DFT results

As measured, NbS3 (P-1) has a band gap of 1.0 eV (photoconduction edge). We ran DD-r²SCANH on triclinic niobium trisulfide and found that its calculated largest eigenvalue gap in the neighborhood of the Fermi level is 1.080 eV and its calculated energy gap between occupied and unoccupied states is 1.080 eV.

When Pb5SnS4Se2 in #6 is calculated with DD-PBE0, the calculated largest eigenvalue gap in the neighborhood of the Fermi level is 0.532 eV and the calculated energy gap between occupied and unoccupied states is 0.532 eV.